DFT results

Q: What does r²SCAN give for dimolybdenum carbide (Mo₂C) in P3̄1m, #162?
A: The density of states within about 0.4 eV of the Fermi energy is 0.609 states/eV per atom.

Task: estimate the PBEsol result for a thin (010)-oriented layer of Sc₃In₂Se₆ (approximately 12 Å thick, indexed in the unit cell of the ordered structure).
Answer: electron work function 4.98 eV

Q: What does HSE06 give for CeIrGa₃ in Fmm2, #42?
A: The computed electronic band gap is 0.00 eV.

Task: estimate the PBEsol result for Li substituting for Au in Sr2Au in I4/mcm (1 in 8).
Answer: energy of substitution 1.51 eV

Q: What does r²SCAN give for Hf₆In₂N in P3̄m1, #164?
A: The 589 nm reflectivity is 49.31 %, the refractive index at 589 nm is 3.002, the Im(ñ) at 589 nm is 2.770, the refractive index at 193 nm is 1.785 and the Im(ñ) at 193 nm is 1.951.

Task: estimate the PET-OMat-S (machine-learned potential) result for WCr2 in P63/mmc.
Answer: formation energy from the elements 0.07 eV per atom

Task: estimate the r²SCAN result for MgIr₂O₆(001) surface in P4₂/mnm, #136 (4.6 Å thick film).
Answer: density of states within about 0.2 eV of the Fermi energy 1.220 states/eV per atom

Q: What does r²SCAN give for orthorhombic germanium monosulfide in Pnma, #62?
A: The computed widest band gap in the vicinity of the Fermi level is 1.296 eV and the computed energy separation between the highest filled and lowest empty states is 1.296 eV.
In experiments on GeS (Pnma), the band gap is 1.59 eV (single crystal, room-temperature absorption).

Task: estimate the HSE06 result for MoRh₂Zn in P4/mmm, #123.
Answer: density of states within about 0.2 eV of the Fermi energy 0.422 states/eV per atom and average band velocity magnitude at E_F 7.745 10⁵ m/s

Task: estimate the r²SCAN+SOC result for a Srᵢ (q = 0) center in Sr₃Au₄Al₂ in C2/m, #12 (27-atom host supercell).
Answer: density of states within about 0.4 eV of the Fermi energy 0.491 states/eV per atom

Q: What does SOGGA give for Ga substituting for Zn in Rb2ZnPo2 in Ibam (1 in 6) (remark: doubtful: it includes the strain energy of another functional's geometry)?
A: The energy of substitution is 0.68 eV.

Task: estimate the r²SCAN result for YScN₂(110) surface in I4₁/amd, #141 (13.3 Å thick film).
Answer: surface energy γ 2.33 J/m^2

Task: estimate the MACE-MPA-0 (machine-learned potential) result for Sc₆RuP₂(101̄0) surface in P6̄2m, #189 (6.2 Å thick film).
Answer: surface energy γ 1.05 J/m^2

Q: What does HSE06 give for the (010) surface of vanadium dioxide (VO₂) in P1̄, #2 (15.0 Å thick film)?
A: The ionization energy is 6.39 eV.

Q: What does HSE06 give for HfZr₇N₈O₄ in Imm2, #44?
A: The ρ is 4.693 g/cm3, the mean NN distance is 2.030 Å, the lattice parameter along the a axis is 5.653 Å, the lattice constant b is 11.30 Å, the cell length c is 11.00 Å and the average distance between Hf and its 5 nearest neighbours is 2.102 Å.

Task: estimate the r²SCAN result for ScZrRu₂(110) surface in Fm3̄m, #225 (4.5 Å thick film).
Answer: electron work function 4.13 eV

Task: estimate the r²SCAN+rVV10 result for Co₂ZnAl₃(110) surface in P4/mmm, #123 (4.0 Å thick film).
Answer: electron work function 4.72 eV

Task: estimate the HSE06 result for PdNiIn₄ in Fmmm, #69.
Answer: density of states within about 0.4 eV of the Fermi energy 0.353 states/eV per atom

Q: What does LDA give for FeRh₂Sn(100) surface in I4/mmm, #139 (8.2 Å thick film)?
A: The computed electronic band gap is 0.00 eV.

Task: estimate the HSE06 result for Ca₄In₃(112̄0) surface in R3̄, #148 (14.5 Å thick film).
Answer: density of states within about 0.2 eV of the Fermi energy 0.601 states/eV per atom

Q: What does DD-r²SCANH give for a neutral Al vacancy (site 3 of 3) in InAl3As4 in P3m1 (32-atom cell)?
A: The computed widest band gap in the vicinity of the Fermi level is 1.492 eV and the computed energy separation between the highest filled and lowest empty states is 0.000 eV.

Task: estimate the LDA result for a Sn_{Al} center (next to 2 Al, 4 B and 8 Fe) in Fe₄Al₃B₂ in P4/mmm, #123 (1 out of 12) (remark: doubtful: it includes the strain energy of another functional's geometry).
Answer: energy of substitution 3.14 eV

Task: estimate the r²SCAN+rVV10 result for a Te_{S} center (site 3 of 5) in ZrSn₃S₅Se₃ in P3m1, #156 (1 out of 15) (remark: doubtful: it includes the strain energy of another functional's geometry).
Answer: energy of substitution 1.27 eV

Task: estimate the PBEsol result for a (001) film of ZrNb2Mo2 (about 9 Å thick (on the ordered crystal's own axes), with Cr for the outermost Mo).
Answer: mean NN distance 2.641 Å, out-of-plane distance between the outermost atoms 7.055 Å and nearest-neighbor distance between a substituted site and the rest of the film 2.510 Å

Task: estimate the r²SCAN result for Ba₂LaRhO₆(110) surface in Fm3̄m, #225 (12.0 Å thick film).
Answer: density of states within about 0.2 eV of the Fermi energy 0.290 states/eV per atom, spin polarization near E_F -99.93 % and largest atomic spin magnetic moment 1.080 μ_B

Task: estimate the HSE06 result for Tl₂HgSe₂ in Pbam, #55.
Answer: computed electronic band gap 1.60 eV

Q: What does PBEsol give for Zr₅AgIn₄ in P4/mmm, #123?
A: The lowest optical phonon frequency at Γ (imaginary shown as negative) is 47.18 cm^-1.

Q: What does HSE06 give for an In_{Zr} center in Rb₂ZrCl₄Br₂ in I4/m, #87 (1 out of 4) (remark: doubtful)?
A: The net magnetic moment of the simulation cell (spin only) is 1 μ_B.

Q: What does HSE03 give for Mg₃Pd₄Al₂(101̄0) surface in P3̄m1, #164 (11.3 Å thick film) (remark: doubtful: it includes the strain energy of another functional's geometry)?
A: The surface energy γ is 1.37 J/m^2.

Q: What does PBEsol give for an In_{Sc} (q = 0) center in ScCuIn in P31m, #157 (pure-element reservoirs, 27-atom supercell)?
A: The formation enthalpy is 1.43 eV.

Task: estimate the PBEsol result for SrRuIr₂Ga₄ in R3̄m, #166.
Answer: density of states within about 0.4 eV of the Fermi energy 0.401 states/eV per atom

Task: estimate the r²SCAN result for MgScHf(100) surface in P4/nmm, #129 (9.5 Å thick film).
Answer: surface energy γ 1.44 J/m^2